LiHg2AlSe4 (I-4), Ag_Hg (site 1 of 2), 1 of 10 replaced by r2SCAN meta-GGA => unit-cell edge length a 5.877 Å, cell length c 11.98 Å, mean dopant-site bond length (CN = 4) 2.626 Å, change in cell volume per atom -0.386 %
orthorhombic mercury(II) oxide, Bi_Hg, dopant: Bi, 25% by r2SCAN+D3(BJ) => unit-cell edge length a 7.127 Å, b lattice parameter 4.694 Å, cell length c 3.766 Å
Cr3Si-type triniobium aluminide, Mg_Nb, 1 of 24 replaced by r2SCAN meta-GGA => unit-cell edge length a 5.192 Å, mean dopant-site bond length (CN = 14) 3.062 Å, change in cell volume per atom 0.513 %
Hf2NiP (P-1), As_P, 1 of 8 replaced by r2SCAN meta-GGA => unit-cell edge length a 3.584 Å, b lattice parameter 5.169 Å, cell length c 7.422 Å, mean dopant-site bond length (CN = 2) 2.366 Å, change in cell volume per atom 0.739 %
AuAgBiSe3 (P2_1/m) by r2SCAN meta-GGA => unit-cell edge length a 8.208 Å, b lattice parameter 4.130 Å, cell length c 9.189 Å
hexagonal perovskite Ba5Nb4O15 by r2SCAN meta-GGA => unit-cell edge length a 5.810 Å, cell length c 11.81 Å; vs measured: a = 5.79, c = 11.75 Å (Ba5Ta4O15 type)
RbLi2F3 (I4/mmm) by HSE06 hybrid DFT => unit-cell edge length a 3.876 Å, cell length c 9.901 Å, D_calc 3.490 g cm⁻³, mean NN distance 2.080 Å, min. internuclear distance 1.898 Å
PtCuAl4 (C2/m) by r2SCAN meta-GGA => unit-cell edge length a 13.66 Å, b lattice parameter 4.102 Å, cell length c 7.170 Å, D_calc 6.151 g cm⁻³, mean NN distance 2.509 Å, ∠(a, c) of the conventional cell 99.86 degrees
Fr2NaRhF6 (Fm-3m), Cd_Na, 1 of 4 replaced by r2SCAN meta-GGA => unit-cell edge length a 8.859 Å, mean dopant-site bond length (CN = 6) 2.305 Å, change in cell volume per atom -0.161 %
FeSi4As2P2 (P1) by HSE06 hybrid DFT => unit-cell edge length a 4.925 Å, b lattice parameter 5.656 Å, cell length c 6.147 Å, D_calc 4.195 g cm⁻³, mean NN distance 2.270 Å, mean separation ⟨d⟩ between phosphorus and its 4 closest neighbors 2.307 Å
Ni3V2O8 (Cmce) by r2SCAN meta-GGA => unit-cell edge length a 5.877 Å, b lattice parameter 11.37 Å, cell length c 8.199 Å; vs measured: a = 5.936, b = 11.42, c = 8.24 Å (diffraction, on the paper's own axes)
PdNiGe (P4/nmm), Au_Ge, 1 of 8 replaced by DFT (PBEsol) => unit-cell edge length a 3.575 Å, cell length c 6.336 Å, mean dopant-site bond length (CN = 9) 2.631 Å, change in cell volume per atom 1.552 %
α-gallium(III) oxide (R-3c), P_Ga, 1 of 16 replaced by HSE06 hybrid DFT => unit-cell edge length a 4.975 Å, cell length c 13.70 Å, mean dopant-site bond length (CN = 6) 2.147 Å, change in cell volume per atom 1.655 %
MnFe2Pt2Ni5 (P4/mmm), Au_Ni (next to 4 Fe, 4 Ni and 4 Pt), dopant: Au, 10% by DFT (PBEsol) => unit-cell edge length a 2.616 Å, cell length c 17.80 Å, mean dopant-site bond length (CN = 12) 2.671 Å, change in cell volume per atom 2.755 %
Ba2MgP2 (Cmc2_1) by HSE06 hybrid DFT => unit-cell edge length a 4.470 Å, b lattice parameter 16.94 Å, cell length c 8.036 Å, D_calc 3.940 g cm⁻³, mean NN distance 2.851 Å, min. internuclear distance 2.628 Å
Sc3CF3 (R-3) by r2SCAN+D3(BJ) => unit-cell edge length a 5.698 Å, cell length c 19.55 Å, D_calc 3.695 g cm⁻³, mean NN distance 2.179 Å, mean interlayer d-spacing 6.519 Å
Ba2PdGa2 (C2/m) by DFT (PBEsol) => unit-cell edge length a 12.34 Å, b lattice parameter 4.348 Å, cell length c 11.76 Å, D_calc 6.130 g cm⁻³, mean NN distance 2.890 Å, ∠(a, c) of the conventional cell 116.6 degrees
L21 ScPd2Ga, Pb_Ga, dopant: Pb, 12.5% by r2SCAN meta-GGA => unit-cell edge length a 6.377 Å, mean dopant-site bond length (CN = 8) 2.886 Å, change in cell volume per atom 1.934 %
NiAs-type aluminum phosphide (P6_3/mmc), Na_Al, 1 of 24 replaced by r2SCAN meta-GGA => unit-cell edge length a 3.609 Å, cell length c 5.735 Å, mean dopant-site bond length (CN = 6) 2.675 Å, change in cell volume per atom 1.118 %
FeAl6 (Cmcm), Ga substituting for Al (site 2 of 3), 1 in 24 by r2SCAN meta-GGA => unit-cell edge length a 7.378 Å, b lattice parameter 6.398 Å, cell length c 8.702 Å, mean dopant-site bond length (CN = 11) 2.737 Å, change in cell volume per atom 0.023 %
tetragonal zinc orthotitanate by r2SCAN meta-GGA => unit-cell edge length a 6.011 Å, cell length c 8.397 Å; vs measured: a = 5.993, c = 8.427 Å (powder)
Ba2SrZn (P4/mmm) by r2SCAN meta-GGA => unit-cell edge length a 4.186 Å, cell length c 10.74 Å
PdAgF6 (P-1), Cl_F (site 1 of 6), 1 of 36 replaced by r2SCAN meta-GGA => unit-cell edge length a 5.063 Å, b lattice parameter 5.119 Å, cell length c 10.25 Å, ⟨dNN⟩ at the dopant site 2.255 Å, change in cell volume per atom 1.982 %
Ba2HgSb2 (Cmc2_1) by r2SCAN meta-GGA => unit-cell edge length a 4.922 Å, b lattice parameter 18.39 Å, cell length c 8.475 Å
MoAl5 (R-3c), Zr_Mo, 1 of 8 replaced by r2SCAN meta-GGA => unit-cell edge length a 4.929 Å, cell length c 26.34 Å, mean dopant-site bond length (CN = 12) 2.839 Å, change in cell volume per atom 1.528 %
Co3PdNi3 (R3), Cd_Pd, 1 of 4 replaced by r2SCAN meta-GGA => unit-cell edge length a 6.679 Å, cell length c 6.207 Å, mean dopant-site bond length (CN = 12) 2.601 Å, change in cell volume per atom 1.067 %
RuCu3O6 (R-3) by r2SCAN meta-GGA => unit-cell edge length a 8.737 Å, cell length c 9.132 Å
Ru2B3 (P6_3/mmc), Ga_B (3-fold site), dopant: Ga, 16.7% by r2SCAN meta-GGA => unit-cell edge length a 2.963 Å, cell length c 13.53 Å, mean dopant-site bond length (CN = 3) 2.222 Å, change in cell volume per atom 10.01 %
Ti2WMoTe8 (P-6m2), Ta substituting for W, 1 in 4 by rVV10 => unit-cell edge length a 3.706 Å, cell length c 27.80 Å, mean dopant-site bond length (CN = 6) 2.820 Å, change in cell volume per atom 0.314 %
ErAu4 (I4/m) by DFT (PBEsol) => unit-cell edge length a 6.640 Å, cell length c 4.189 Å, D_calc 17.18 g cm⁻³, mean NN distance 2.926 Å, min. internuclear distance 2.915 Å
InGaAl2N4 (I-4), Hg_Al (site 1 of 2), 1 of 8 replaced by r2SCAN meta-GGA => unit-cell edge length a 4.587 Å, cell length c 9.263 Å, mean dopant-site bond length (CN = 4) 2.221 Å, change in cell volume per atom 3.248 %
MgLa2O4 (Cmce), Ga_Mg, 1 of 4 replaced by r2SCAN meta-GGA => unit-cell edge length a 5.475 Å, b lattice parameter 12.62 Å, cell length c 5.476 Å, mean dopant-site bond length (CN = 4) 1.897 Å, change in cell volume per atom -1.719 %